DFT-r2SCAN run on C1b SnPtMn finished: elastic constant C12 = 97.88 GPa, elastic constant C44 = 33.80 GPa, largest spin moment on one atom = 4.077 μB, Poisson's ratio (Hill average) = 0.378, longitudinal speed of sound in a polycrystal = 3.905 km/s, transverse speed of sound in a polycrystal = 1.728 km/s [measured: ordered moment 3.52 μB (cubic half-Heusler, for Mn, 2 K, powder neutron diffraction)]
DSH run on C₄H₈N₂O₂Se [P1̄, triclinic], -3% uniaxial strain along [010] finished: calculated smallest direct gap = 5.046 eV
DFT-HSE06 run on CsV2S2O [P4/mmm] finished: formation energy = -1.9 eV per atom
evGW@r2SCAN run on ordered Si₀.₅Sn₀.₅ [I4̄, tetragonal], +1.6% biaxial strain in the (001) plane, other dimensions held finished: calculated smallest direct gap = 1.276 eV
vdW-DF-C09 run on Mg2Zn2Se3Te [C2] finished: hole mass (harmonic mean over directions) = 0.351 m_e
DFT-HSE06 run on Mn₂SbN [P6̄m2, hexagonal] (remark: not the ground state) finished: calculated band gap = 0.0 eV
MS2 run on Kr [P6₃/mmc, hexagonal], at 0.5 GPa finished: calculated band gap = 8.1 eV [measured: Kr (Fm-3m) at ambient pressure: band gap 11.59 eV]
DFT (LDA) run on CuClI [P2₁/m, monoclinic] finished: density of states within about 0.2 eV of the Fermi level = 1.244 states/eV per atom
vdW-DF-cx run on YSc3In2N6 [Amm2] (remark: doubtful) finished: hole mass (harmonic mean over directions) = 0.450 m_e
MACE-MPA-0 (machine-learned potential) run on Zn₃Ag₄ [I4/mmm, tetragonal] (remark: doubtful: it relaxed to a cell whose proportions differ from the given one's by over 8%; without LO-TO splitting) finished: highest zone-center phonon frequency = 151 cm⁻¹
DFT-r2SCAN run on G-phase Al₁₂Mn, at 20 GPa finished: density of states within about 0.4 eV of the Fermi level = 0.214 states/eV per atom
DFT-PBEsol run on V₃Se [I4̄2m, tetragonal], +1.5% uniaxial strain along [001] finished: volume = 13 Å³ per atom
DFT-PBEsol run on Zn₅In₇ [Pmm2, orthorhombic] (remark: doubtful) finished: density of states within about 0.4 eV of the Fermi level = 0.411 states/eV per atom
HISS run on VCsCl₆ [F4̄3m, cubic] finished: calculated smallest direct gap = 2.648 eV, shear modulus (Hill average) = 1.43 GPa, Young's modulus (Hill average) = 3.90 GPa, energy relative to the R-3m structure = -12.02 meV/atom, Poisson's ratio (Hill average) = 0.364, longitudinal speed of sound in a polycrystal = 1.673 km/s
PET-OMAD-S (machine-learned potential) run on PbSn5Te6 [C2/m] finished: volume = 31 Å³ per atom
DFT-r2SCAN run on Cu₂Na₂Rb₂SbP [Pm, monoclinic] finished: onset of strong absorption (10 per μm) = 2.029 eV, reflectance at 589 nm = 28.00 %, refractive index at 589 nm = 3.157, extinction coefficient at 589 nm = 0.510, refractive index at 193 nm = 1.044, extinction coefficient at 193 nm = 1.638
DFT-PBEsol run on ordered PbSe₀.₈Te₀.₂ [I4/m, tetragonal] finished: calculated band gap = 0.2 eV
r2SCAN+D3(BJ) run on SbS₂ [C2/m, monoclinic], -1.5% biaxial strain in the (001) plane finished: longest distance from S to its first shell of neighbours = 2.718 Å, strain normal to the (001) plane = 2.121 %
DFT-r2SCAN run on GaAu₂Mg₂ [Immm, orthorhombic] finished: calculated band gap = 0.0 eV
DFT-PBEsol run on GaPd₈Fe₂ [C2/m, monoclinic] finished: net magnetic moment = 0.7 μB per atom
DFT-r2SCAN run on AuAg₂K₃As₂ [C2/m, monoclinic], -1.2% biaxial strain in the (001) plane finished: volume = 27 Å³ per atom
rVV10 run on C8H10N2O6 [P1], +1.2% uniaxial strain along [100] finished: calculated band gap = 2.7 eV
SevenNet-l3i5 (machine-learned potential) run on GaNiMg₂O₆ [R3, rhombohedral] finished: elastic constant C44 = 40.78 GPa, Poisson's ratio (Hill average) = 0.368, longitudinal speed of sound in a polycrystal = 6.866 km/s, transverse speed of sound in a polycrystal = 3.136 km/s, elastic Debye temperature = 491.5 K
SevenNet-l3i5 (machine-learned potential) run on AuRh₆Cr [P4/mmm, tetragonal] finished: volume = 15 Å³ per atom